| compound | symmetry | case | expt. | method | remark | result |
|---|---|---|---|---|---|---|
| HfZr2TiN4 | P2/m | +3.6% biaxial strain in the (001) plane | - | LAK | - | density of states within about 0.2 eV of the Fermi level 0.371 states/eV per atom |
| TiSiO4 | F-43m | - | - | PBEsol | - | lowest optical phonon at the zone centre (negative if imaginary) 18.86 cm⁻¹; mean electronic relative permittivity 2.597; long-wavelength refractive index (mean over directions) 1.612; birefringence (extraordinary less ordinary index) 0.000 |
| Mo₅W | C2/m, no. 12 | (100) plane strained biaxially by +1% | - | WC | - | density of states within about 0.2 eV of the Fermi level 0.591 states/eV per atom |
| BCNbV | R3m, no. 160 | - | - | PBE | - | lowest optical phonon at the zone centre (negative if imaginary) 199.5 cm⁻¹ |
| Ba₂CuTe₃ | P6̄, no. 174 | at a pressure of 6 GPa | - | PBE | doubtful | density of states at the Fermi level 0.299 states/eV per atom |
| MgSnS2 | P4/nmm | - | - | MACE-MPA-0 (machine-learned potential) | doubtful: it includes the strain energy of another functional's geometry | energy of formation -0.7 eV per atom |
| AsCoPV | P3m1, no. 156 | at a pressure of 1.5 GPa | - | PET-OMat-S (machine-learned potential) | - | volume 14 Å³ per atom |
| hexagonal BN | - | -1.6% strain applied along the [112̄0] axis | unstrained BN (hexagonal, P63/mmc): band gap 6.4 eV (approximate) | HSE06@PBE | doubtful: the cell may not be fully relaxed | calculated band gap 4.8 eV |
| In2PAs | R3m | +1.5% biaxial strain in the (0001) plane | - | PBEsol | - | strain normal to the (0001) plane -0.899 % |
| ordered K₀.₅Li₀.₅BiO₃ | R32, no. 155 | at a pressure of 12 GPa | - | PW91 | - | calculated smallest direct gap 0.543 eV |
| ordered In₁.₅Ga₀.₅O₃ | R3, no. 146 | (0001) plane strained biaxially by -1% | - | PBE | - | lattice constant a 5.400 Å; lattice constant c 14.58 Å; density 6.900 g/cm³; mean distance to the nearest neighbour 2.068 Å; shortest distance from In to its first shell of neighbours 2.125 Å; longest distance from In to its first shell of neighbours 2.302 Å |
| tetragonal As₂BaFe₂ | - | (001) plane strained biaxially by -0.5% | unstrained As2BaFe2 (tetragonal ThCr2Si2-type, I4/mmm): a = 3.957, c = 12.969 Å (175 K, neutron powder diffraction) | PBE | doubtful | lattice constant a 3.943 Å; lattice constant c 12.67 Å; density 6.724 g/cm³; mean distance to the nearest neighbour 2.535 Å; shortest distance from Fe to its first shell of neighbours 2.318 Å; longest distance from Fe to its first shell of neighbours 2.318 Å |